{"formula": "Mg-Zr-Rh compound Mg₂ZrRh", "sg": "No. 216", "case": "neutral vacant magnesium site (next to 4 Mg and 4 Zr), 32-atom host supercell, chemical potentials taken from the elemental phases", "xc": "HSE06 hybrid DFT", "remark": "doubtful: it includes the strain energy of another functional's geometry", "defect formation energy [eV]": -1.6}
{"formula": "MgNi6In5", "sg": "C2/m", "case": "(100) surface, 19.6 Å film", "xc": "DFT-LDA", "work function [eV]": 4.8}
{"formula": "Ni-Bi compound NiBi₂", "sg": "No. 205", "case": "lead on the bismuth site, 1/16 substitution", "xc": "DFT (PBEsol)", "density of states within about 0.4 eV of the Fermi level [states/eV per atom]": 0.559}
{"formula": "Sc3NiC4", "sg": "Immm", "xc": "MS-B86bl", "remark": "doubtful: it includes the strain energy of another functional's geometry", "energy of formation [eV per atom]": -0.5}
{"formula": "BiSb₃S₃Te₃", "sg": "No. 6", "case": "2D sheet, 1L", "xc": "r2SCAN+D3(BJ)", "cleavage energy [J/m²]": 0.3}
{"formula": "LiSH", "sg": "No. 40", "xc": "AM05", "volume [Å³ per atom]": 16, "measured": "volume = 15.90 Å³/atom (diffraction)"}
{"formula": "Na₂BiSbTe₄", "sg": "No. 10", "case": "lead on the antimony site, 1/4 substitution", "xc": "r2SCAN meta-GGA", "computed widest gap near the Fermi level [eV]": 1.234, "computed gap between filled and empty levels [eV]": 0.000}
{"formula": "Lu2C3N6", "sg": "R32", "case": "S substituting for N, 1 in 24", "xc": "DFT (PBEsol)", "net spin moment of the cell [μB]": 1, "largest spin moment on one atom [μB]": 0.142}